{"formula": "Sr2CuB2O6", "sg": "R-3m", "case": "at 12 GPa", "xc": "PW91", "magnetization M [Bohr magnetons per atom]": 0.1}
{"formula": "PtNi3Ge2Si2", "sg": "Pm", "xc": "SevenNet-0 (machine-learned potential)", "formation enthalpy [eV atom⁻¹]": -0.5}
{"formula": "cubic AuGeSc", "sg": "F-43m", "xc": "HSE03", "theoretical Eg [eV]": 0.4}
{"formula": "monoclinic AlGa2In3Sb6", "sg": "Cm", "xc": "MACE-MPA-0 (machine-learned potential)", "formation enthalpy [eV atom⁻¹]": -0.1}
{"formula": "rhombohedral C5Ta2Ti2V", "sg": "R-3m", "case": "(0001) biaxial strain, ε = +0.75%", "xc": "r²SCAN", "remark": "doubtful: the k-mesh, or the interpolation on it, may be too coarse", "D(E) averaged from about 0.2 eV below to about 0.2 eV above EF [states/eV per atom]": 0.337}
{"formula": "orthorhombic Al3As2Sb", "sg": "Imm2", "case": "[100]–[001] shear strain: +3.38%", "xc": "B3LYP", "theoretical min. direct gap [eV]": 2.476}
{"formula": "monoclinic Na6O8SiW", "sg": "P2", "case": "(100) biaxial strain, ε = -1%", "xc": "PBEsol", "volume per atom [Å3/atom]": 12}
{"formula": "rhombohedral HgSSeZn", "sg": "R3m", "case": "(0001) biaxial strain, ε = +1%", "xc": "PBEsol", "theoretical Eg [eV]": 0.0}
{"formula": "LaH3", "sg": "Fm-3m", "case": "-0.5% uniaxial strain along [110]", "xc": "PBE", "density [g/cc]": 5.459, "mean nearest-neighbour distance [Å]": 2.410, "shortest center-to-vertex distance in the La coordination polyhedron [Å]": 2.411, "maximum first-shell bond length around lanthanum [Å]": 2.412, "mean transverse strain ε_trans [%]": 0.211, "experimental value": "unstrained LaH3 (Fm-3m): density 5.14 g/cm³ (powder)"}
{"formula": "tetragonal NbRu2Ta", "sg": "P4/mmm", "case": "under biaxial strain of +3% in the (100) plane, other dimensions fixed", "xc": "PBEsol", "remark": "doubtful", "mean Fermi velocity ⟨vF⟩ [10⁵ m/s]": 3.723, "strain energy per atom [meV per atom]": 46.10}
{"formula": "α-quartz silicon dioxide", "case": "under biaxial strain of +2.4% in the (0001) plane, other dimensions fixed", "xc": "PBEsol+D3(BJ)", "remark": "doubtful", "hole conductivity effective mass (directional harmonic mean) [m₀]": 3.468}
{"formula": "tetragonal CoMnMoSc", "sg": "P4mm", "xc": "PET-OMat-S (machine-learned potential)", "bulk modulus [GPa]": 138}
{"formula": "tetragonal LaLiO7Sb2", "sg": "I-4m2", "case": "(001) biaxial strain, ε = -4.5%", "xc": "LDA", "out-of-plane strain ε⊥ for the (001) orientation [%]": 7.318}
{"formula": "rhombohedral magnesium metasilicate (MgSiO3)", "sg": "R3c", "xc": "r²SCAN", "lowest zone-center optical phonon frequency (negative if imaginary) [cm⁻¹]": 283.0}
{"formula": "zinc-blende AlP", "sg": "F-43m", "case": "+0.8% uniaxial strain along [110]", "xc": "PBEsol", "remark": "without LO-TO splitting", "maximum zone-center phonon frequency (no LO-TO splitting) [cm⁻¹]": 434, "experimental value": "unstrained AlP (zincblende, F-43m): zone-centre TO phonon 439.4 cm⁻¹ (single crystal)"}
{"formula": "ScAlN2", "sg": "R3m", "xc": "RPBE", "formation enthalpy [eV atom⁻¹]": -1.4}
{"formula": "orthorhombic CoFe3Ni5Pt3", "sg": "Pmm2", "xc": "EAM (force field)", "volume per atom [Å3/atom]": 12}
{"formula": "tetragonal lead iron tantalate (Pb2FeTaO6)", "sg": "P4/mmm", "xc": "r²SCAN", "remark": "not the ground state; doubtful", "formation enthalpy [eV atom⁻¹]": -2.0}
{"formula": "Hf6C5N", "sg": "C2/m", "xc": "PET-OMat-S (machine-learned potential)", "lowest zone-center optical phonon frequency (negative if imaginary) [cm⁻¹]": 121.3}
{"formula": "tetragonal perovskite SRO", "sg": "I4/mcm", "xc": "PBE", "density [g/cc]": 6.343, "mean nearest-neighbour distance [Å]": 2.113, "length of lattice vector a [Å]": 5.553, "c [Å]": 8.037, "average distance from the Ru site to its 6 nearest neighbors [Å]": 2.002, "experimental value": "SrRuO3 (orthorhombic perovskite, Pnma): density 6518 kg/m³"}
{"formula": "orthorhombic Cr3O8Sn", "sg": "Pmmm", "xc": "LDA", "magnetization M [Bohr magnetons per atom]": 0.5}
{"formula": "monoclinic manganese diiodide (MnI2)", "sg": "C2/m", "case": "-0.8% [010] uniaxial strain", "xc": "SCAN", "magnetization M [Bohr magnetons per atom]": 0.0}
{"formula": "tetragonal Ge3Sn", "sg": "P-4m2", "case": "+2.4% [110] uniaxial strain, lateral dimensions fixed", "xc": "LDA", "D(E) averaged from about 0.2 eV below to about 0.2 eV above EF [states/eV per atom]": 0.043, "strain energy per atom [meV per atom]": 4.522, "uniaxial stress (tension positive) [GPa]": 2.411}
{"formula": "zinc-blende hafnium mononitride", "xc": "PBEsol", "D(E) averaged from about 0.2 eV below to about 0.2 eV above EF [states/eV per atom]": 0.319, "arithmetic mean of the Voigt and Reuss shear moduli [GPa]": 87.51, "VRH Young's modulus [GPa]": 230.4, "energy relative to the P63/mmc phase [meV per atom]": 330.9, "Poisson's ratio νH in the Hill approximation": 0.317, "polycrystalline longitudinal elastic wave velocity vl [km s⁻¹]": 5.412, "experimental value": "HfN (Fm-3m): Young's modulus 420 GPa (ceramic, 298 K, 5% porosity); HfN (cubic, Fm-3m): shear modulus 202 GPa, Poisson's ratio 0.25"}
{"formula": "orthorhombic Al2B2W", "sg": "Imm2", "case": "using the CrAl2B2 cell parameters", "xc": "LDA", "remark": "doubtful", "D(E) averaged from about 0.2 eV below to about 0.2 eV above EF [states/eV per atom]": 0.089}
{"formula": "rhombohedral AlGa2InO6", "sg": "R3", "case": "(0001) biaxial strain, ε = -2.4%", "xc": "revTPSS", "electron band mass [m₀]": 0.25}
{"formula": "defect chalcopyrite cadmium gallium selenide", "case": "(110) biaxial strain, ε = -1%", "xc": "SevenNet-l3i5+D3(BJ) (machine-learned potential)", "volume per atom [Å3/atom]": 25, "experimental value": "unstrained CdGa2Se4 (I-4): volume 25.28 Å³/atom (diffraction)"}
{"formula": "Co2InNi", "sg": "Cmmm", "xc": "PBE", "volume per atom [Å3/atom]": 13}
{"formula": "Sn2Si4C3Ge3", "sg": "P3m1", "xc": "rev-vdW-DF2", "formation enthalpy [eV atom⁻¹]": 0.4}
{"formula": "monoclinic Co5Ru", "sg": "P2/m", "case": "-1% [010] uniaxial strain", "xc": "revPBE", "magnetization M [Bohr magnetons per atom]": 1.4}
{"formula": "platinum diselenide (PtSe2)", "case": "2D form", "xc": "r²SCAN", "E_vac − E_VBM [eV]": 6.0}
{"formula": "KSnPBr2", "sg": "P-6m2", "xc": "PBEsol", "volume per atom [Å3/atom]": 32}